Simulation summary

formula & symmetry & system & experiment & theory & volume [A^3/atom] \\
\hline
NaAuCo2O3 & P212121 & - & - & PBE+U & 14.1 \\
hafnium telluride (HfTe₂) & P3̄m1 & 2 GPa & - & LDA & 26.4 \\
Cs₂Sr₂Cl₃I₃ & P4̄m2 & - & - & PET-OMAD-S (machine-learned potential) & 43.2 \\
CdZn₂SeTe₂ & Cm & ε_biax = -2.4% in the (010) plane & - & r2SCAN & 27.7 \\
Ge₃SiO₈ & C2/m & - & - & PBEsol & 9.1 \\
tetragonal K₂SnCl₆ & - & - & volume = 27.61 Å³/atom (diffraction) & PBEsol & 27.2 \\
strontium zirconium ruthenium oxide (Sr₂ZrRuO₆) & I4/m & - & - & PBEsol & 12.8 \\
tetragonal ZrOS & P4/nmm & [110] axis strained uniaxially by -2% & unstrained ZrOS (P213): volume = 15.40 Å³/atom (diffraction) & PBE & 13.8 \\
CuNi3Zn4 & I4/mmm & - & - & PBEsol & 11.7 \\
PdNiSi2 & P21/m & - & - & PET-OMat-S (machine-learned potential) & 13.6 \\
lead zinc selenide (PbZnSe₂) & P3m1 & 2 GPa & - & LAK & 29.8 \\
lead cadmium iodide (PbCd₂I₆) & R3m & - & - & LDA & 34.9 \\
CoSbO₄ & I4̄m2 & ε_biax = -1.6% in the (100) plane & - & PBEsol & 11.7 \\
gold lithium chloride (AuLi₅Cl₆) & R3 & - & - & PET-OMat-S (machine-learned potential) & 21.9 \\
titanium niobium aluminum carbide (Ti₃Nb₃Al₂C₄) & P3m1 & - & - & MACE-MPA-0 (machine-learned potential) & 13.2 \\
rock-salt CsF & - & - & volume = 27.11 Å³/atom (diffraction) & r2SCAN+rVV10 & 26.4 \\